CsRbNaAs (P63mc), at 1 GPa by HSE06 (remark: doubtful: two programs disagree under PBEsol) → hole mass (harmonic mean over directions) 1.028 m_e
ZrNb2AlC2 (P63/mmc) by PET-OMAD-S (machine-learned potential) → volume 13.9 Å³/atom
Mg2Zn3O5 (Imm2) by rigid-ion Morse (force field) → bulk modulus 139 GPa
A15 V3Ge (Pm-3n) by TM → volume 13.2 Å³/atom; vs experiment: volume = 13.61 Å³/atom (diffraction)